Simulation summary

Calculations on rhombohedral Ge2AsTe2 (R-3m) with r2SCAN+rVV10 yield a volume of 26.3 Å³/atom.
With GGA-PBE, we obtain for orthorhombic BaCsCl3 (Pnma) a volume of 36.4 Å³/atom.
With r²SCAN, we obtain for AuGeAs (C2) a volume of 21.8 Å³/atom.
With r²SCAN, we obtain for rhombohedral Ni3Na4TeO8 (R-3m) a volume of 10.7 Å³/atom.
Calculations on monoclinic Ag3O4 (P21/c) with GGA-PBE yield a volume of 13.9 Å³/atom. In experiments on it, the volume is 12.84 Å³/atom (diffraction).
Calculations on triclinic Fe3Ca2O7 (P-1) with r²SCAN yield a volume of 10.6 Å³/atom.
With r2SCAN+U, we obtain for tetragonal FeMnAc2O6 (I4/m) a volume of 12.7 Å³/atom.
Calculations on Li2Si2O5 (I222) with r²SCAN yield a volume of 11.0 Å³/atom. As measured, Li2Si2O5 (Ccc2) has a volume of 11.23 Å³/atom (293 K, diffraction).